With r2SCAN+U, we obtain for K2Ti3F10 (I4/mmm) a formation energy of -3.44 eV/atom. With PBE0, we obtain for cubic barium zirconate a theoretical band gap of 5.47 eV. As measured, it has a band gap of 5.02 eV (powder, diffuse reflectance). With r2SCAN+rVV10, we obtain for the tantalum tungsten telluride TaWTe$_{4}$ (C2/m) a formation energy of -0.26 eV/atom. Calculations on the potassium silver fluoride K$_{2}$AgF$_{6}$ (C2/m) with DFT-HSE06 yield a largest atomic moment of 0.38 μB, a magnetisation of 0.00 T and a lead of parallel spins over the best other order of -2 meV per magnetic atom. With DFT-r2SCAN, we obtain for the calcium erbium oxide CaEr$_{2}$O$_{4}$ (Fd$\bar{3}$m) (remark: 4f moments left out) a net magnetic moment of 0.00 μB/atom. With DFT-PBEsol, we obtain for In2AlI7 (P1) a net magnetic moment of 0.00 μB/atom. With G₀W₀@r2SCAN, we obtain for Rb$_{2}$O$_{2}$ (rubidium peroxide) (Immm) a theoretical excess of the least direct gap over the band gap by G0W0, before the exciton of 0.06 eV. With DFT-r2SCAN, we obtain for the Eu-Sn compound EuSn (Cmcm) a largest atomic moment of 6.90 μB, a magnetisation of 1.29 T, a size of the spin polarisation at Fermi level of 80 % and a lead of parallel spins over the best other order of 20 meV per magnetic atom. With DFT-r2SCAN, we obtain for Rb2NaAuF6 (Fm-3m) a volume of 16.3 Å³/atom. With DFT-r2SCAN, we obtain for CdCs$_{2}$Br$_{2}$Cl$_{2}$ (I4/mmm) an electronic permittivity by r2SCAN of 2.96. With r2SCAN+rVV10, we obtain for the lithium aluminum sulfide Li$_{3}$AlS$_{3}$ (C2/m) a net magnetic moment of 0.00 μB/atom. With DFT-r2SCAN, we obtain for LiCaUF₈ (I4̄, no. 82) (remark: the magnetic order is undecided) a net magnetic moment of 0.09 μB/atom. Calculations on the lithium manganese aluminum fluoride LiMnAlF$_{6}$ (P312) with r2SCAN+U (remark: the magnetic order is undecided) yield a net magnetic moment of 0.00 μB/atom. With DFT-PBE, we obtain for U3Si (I4/mcm) a density of 16.02 g/cm³, an energy above competing phases of -117 meV/atom, a cohesive energy of 6.10 eV/atom and a states at Fermi level of 2.17 per eV per atom. Measurements on it find a density of 15.58 g/cm³ (ε, body-centred tetragonal, theoretical density). Calculations on the copper manganese gallium oxide CuMnGaO$_{4}$ (C2/c) with DFT-r2SCAN yield a formation energy of -1.68 eV/atom. Calculations on cubic nickel oxide (transition: Néel) with PBE+U linear response yield a Curie-Weiss temperature by linear response of -408 K, a magnon bandwidth by linear response of 127 meV and a magnon speed by linear response of 44.1 km/s. In experiments on it, the Curie-Weiss temperature is -1310 K and the highest magnon energy is 117 meV (roughly, at 78 K, by inelastic neutron scattering, on a crystal with four domains). Calculations on the rhodium telluride Rh$_{3}$Te$_{8}$ (R$\bar{3}$) with DFT-r2SCAN yield a shear modulus of 46.5 GPa and a Young's modulus of 113 GPa. Calculations on PbTe$_{2}$F$_{10}$ (P$\bar{4}$m2) with DFT-r2SCAN yield a theoretical least direct gap of 5.51 eV. Calculations on the Rb-Pt-Au compound Rb$_{2}$PtAu$_{2}$ (Cmcm) with DFT-r2SCAN yield a net magnetic moment of 0.00 μB/atom. Calculations on HfTiO4 (P21) with DFT-r2SCAN yield a bulk modulus of 205 GPa. Experiment gives HfTiO4 (columbite-type (alpha-PbO2), disordered cations, Pbcn) a bulk modulus of 147 GPa (ceramic, 300 K, high-pressure x-ray diffraction). With r2SCAN+D4, we obtain for SbF$_{3}$ (antimony trifluoride) (R$\bar{3}$) a density of 4.38 g/cm³ and an energy above competing phases of 36 meV/atom. Experiment gives SbF3 (Ama2) a density of 4.42 g/cm³ (single crystal, X-ray density, X-ray diffraction). Calculations on the hafnium ruthenium phosphide HfRu$_{2}$P$_{2}$ (I4/mmm) with DFT-PBE yield a net magnetic moment of 0.00 μB/atom. With DFT-PBE, we obtain for FeB (iron monoboride) (I4$_{1}$/amd) a largest atomic moment of 1.38 μB, a magnetisation of 0.99 T, a size of the spin polarisation at Fermi level of 72 % and a lead of parallel spins over the best other order of 7 meV per magnetic atom. When FeB (Pnma) is measured, the ordered moment is 1.1 μB (for Fe, 4 K, magnetisation) and the saturation moment per atom is 0.56 μB (extrapolated to 0 K). With DD-r2SCANH with spin-orbit coupling, we obtain for the lutetium aluminum oxide Lu$_{3}$AlO$_{6}$ (R3) a theoretical band gap of 7.31 eV. With r2SCAN+rVV10, we obtain for Ti2PbC (P63/mmc) a net magnetic moment of 0.00 μB/atom. Calculations on the potassium tin arsenide KSnAs (P6$_{3}$mc) with rev-vdW-DF2 yield a volume of 31.6 Å³/atom. Measurements on it find a volume of 31.21 Å³/atom (diffraction). With r2SCAN+rVV10 fit to orders, we obtain for TlCoBr3 (R-3c) a magnon bandwidth by the fit to orders of 83 meV, a Curie-Weiss temperature by the fit to orders of -607 K and a magnon speed by the fit to orders of 37.6 km/s. Calculations on the lead europium tin telluride PbEu$_{2}$SnTe$_{4}$ (P4/mmm) with DFT-r2SCAN yield a largest atomic moment of 6.89 μB, a magnetisation of 0.00 T and a lead of parallel spins over the best other order of -4 meV per magnetic atom. With DFT-PBE, we obtain for the uranium ruthenium germanide U$_{5}$Ru$_{6}$Ge$_{6}$ (Im$\bar{3}$m) a largest atomic moment of 2.00 μB, a magnetisation of 0.31 T, a size of the spin polarisation at Fermi level of 63 % and a lead of parallel spins over the best other order of 29 meV per magnetic atom. With r2SCAN+rVV10, we obtain for the cesium bismuth fluoride CsBiF$_{4}$ (P$\bar{3}$m1) a theoretical band gap of 5.17 eV. Calculations on Cs$_{2}$Te (cesium telluride) (Fm$\bar{3}$m) with the RPA on the volume (on PBEsol's orbitals) yield a volume by the RPA of 58.09 Å³ per atom. Calculations on the indium aluminum telluride InAlTe$_{3}$ (Cm) with DFT-r2SCAN yield a volume of 39.7 Å³/atom.